Simulation summary

| compound | space group | system | method | volume [Å³/atom] | experiment |
|---|---|---|---|---|---|
| rhombohedral InNaO2 | R3m, #160 | - | HSEsol | 12.4 | - |
| hexagonal PtRu2 | P-6m2, #187 | - | PET-OMat-S (machine-learned potential) | 14.4 | - |
| fluorite CaF2 | - | [110] axis strained uniaxially by -1% | SevenNet-l3i5 (machine-learned potential) | 13.9 | unstrained CaF2 (Fm-3m): volume = 13.59 Å³/atom (298 K, diffraction) |
| hexagonal Al2Zr | P6/mmm, #191 | - | GGA-PBEsol | 17.7 | - |
| trigonal AlW2 | P-3m1, #164 | - | LDA | 15.0 | - |
| TlCd2BO3BrCl | R3 | - | GGA-PBEsol | 25.0 | - |
| chalcopyrite InAgS2 | - | - | GAM | 26.4 | volume = 24.16 Å³/atom (diffraction) |
| rhombohedral Sn2Pb3S3Se2 | R3m, #160 | - | SevenNet-0 (machine-learned potential) | 27.4 | - |